DFT results

r2SCAN gives Pd4SnN4 (P-43m) a density of states within about 0.2 eV of the Fermi level of 0.932 states/eV per atom.

PBE+D3(BJ) predicts that Bi<sub>2</sub>Sr<sub>2</sub>CaCu<sub>2</sub>O<sub>8</sub> (Bi2212) (I4/mmm) (P = 4.5 GPa) has a calculated band gap of 0.00 eV.

PBEsol predicts that MgAgPO<sub>4</sub> (Cmcm) has a density of 4.858 g/cm³, a mean distance to the nearest neighbour of 1.722 Å, a lattice constant a of 5.354 Å, a lattice constant b of 8.685 Å, a lattice constant c of 6.679 Å and a mean distance from the Mg site to its 6 nearest neighbours of 2.167 Å.

PBE gives WSO6 (P4/mmm) a density of states within about 0.2 eV of the Fermi level of 0.517 states/eV per atom.

PBEsol gives WSb2 (Pnnm) a density of states within about 0.2 eV of the Fermi level of 0.791 states/eV per atom.

PBEsol predicts that Pb<sub>2</sub>LaNbO<sub>6</sub> (Fm-3m) has a density of 7.823 g/cm³, a mean distance to the nearest neighbour of 2.220 Å, a lattice constant a of 8.573 Å and a mean distance from the Pb site to its 12 nearest neighbours of 3.036 Å.

WC gives ScAl<sub>3</sub>O<sub>6</sub> (Cm) (+2.4% (100) biaxial strain) a volume of 10.5 Å³/atom.

PBE gives CaCo<sub>2</sub>Si<sub>3</sub> (P6/mmm) a magnetic moment of 0.00 μB/atom.

revTPSS gives Pt8GeSi7 (Pm) a density of states within about 0.4 eV of the Fermi level of 0.254 states/eV per atom.

PET-OMAD-S (machine-learned potential) gives PdPtSi<sub>2</sub> (Pmn2<sub>1</sub>) (+3% (001) biaxial strain) an energy relative to the unstrained cell of 18.02 meV/atom and a mean in-plane stress, positive in tension of 6.425 GPa.

r2SCAN predicts that Ag<sub>2</sub>Ni<sub>2</sub>O<sub>3</sub> (P2<sub>1</sub>2<sub>1</sub>2<sub>1</sub>) has a magnetic moment of 0.00 μB/atom.

PBEsol predicts that rock-salt SnS (Fm-3m) has a longitudinal speed of sound in a polycrystal of 4.457 km/s, a transverse speed of sound in a polycrystal of 2.509 km/s and an elastic Debye temperature of 289.3 K. Measurements on SnS (Pnma) find a longitudinal speed of sound of 3715 m/s (ultrasonic pulse echo), a transverse speed of sound of 1701 m/s (ultrasonic pulse echo) and a Debye temperature of 198 K (from elastic constants, ultrasonic pulse echo).

r2SCAN gives cristobalite-type BPO4 (I-4) a lattice constant a of 4.355 Å, a lattice constant c of 6.662 Å, a density of 2.781 g/cm³, a mean distance to the nearest neighbour of 1.474 Å, a shortest distance from B to its first shell of neighbours of 1.464 Å and a longest distance from B to its first shell of neighbours of 1.464 Å. When it is measured, a = 4.334 Å (high-cristobalite type) and the density is 2.81 g/cm³.

PBE predicts that α-dilithium oxide ((111) biaxial strain, ε<sub>∥</sub> = +1.6%, ε<sub>⊥</sub> = 0) has a calculated smallest direct gap of 4.966 eV.

PBE+D3(BJ) gives Cd3S2Se (C2) (remark: doubtful) a bulk modulus of 12 GPa.

r2SCAN gives wurtzite gallium monophosphide a volume of 20.3 Å³/atom. In the lab, GaP (F-43m) shows a volume of 20.24 Å³/atom (diffraction).